Calculated properties

Ta substituting for Mo (TaMo) in MoGeSi (I4mm) (site fraction 1/9) was studied in DFT-PBEsol, where its electronic density of states near the Fermi level (within about 0.4 eV) equals 0.221 states/eV per atom.
Within DFT (LDA), a neutral P vacancy in Ga3PSb2 (P3m1) (24-atom cell, from the pure elements) (remark: doubtful: it includes the strain energy of another functional's geometry) is found to have an E_form of 2.35 eV.
Within HSE06@PBE, the (10-10) surface of wurtzite GaAs (P63mc) (13.7 Å film) is found to have an EA of 3.71 eV. In experiments on GaAs (zincblende, F-43m), the electron affinity is 4.05 eV (298 K).
the (010) NiFe2 surface (Immm) (8.4 Å thin film) was studied in PET-OMat-S (machine-learned potential), where its surface energy γ equals 2.39 J m⁻².
Within HSE06+D3(BJ), Cl substituting for Se (ClSe) in ordered MgTe0.25Se0.75 (P-43m) (site fraction 1/12) (remark: doubtful) is found to have a net magnetic moment of the simulation cell (spin only) of 1 μ_B.
Within DFT-PBEsol, beta-Nb2C is found to have an electronic density of states near the Fermi level (within about 0.4 eV) of 0.473 states/eV per atom.
the (110) ZnSe surface (10.0 Å thin film) was studied in DFT-PBEsol, where its EA equals 3.87 eV. Measurements on it find an electron affinity of 4.12 eV ((110) face, photoemission ionisation energy minus band gap).
Within PBE+D3(BJ), P substituting for Se (PSe) in Sn2HfS5Se (P3m1) (site fraction 1/4) is found to have a length of lattice vector a of 3.653 Å, a c of 17.65 Å, a mean dopant–neighbour distance over the 3 closest atoms of 2.616 Å and a relative change in mean atomic volume of -0.602 %.